With DFT-HSE06, we obtain for GdSF (P4/nmm) a calculated maximum bandgap in the neighbourhood of the Fermi energy of 1.909 eV, a calculated ε(lowest unoccupied) − ε(highest occupied) of 1.909 eV and a maximum atom-resolved spin moment of 6.983 μ_B. Measurements on it find a band gap of 2.53 eV (optical absorption edge).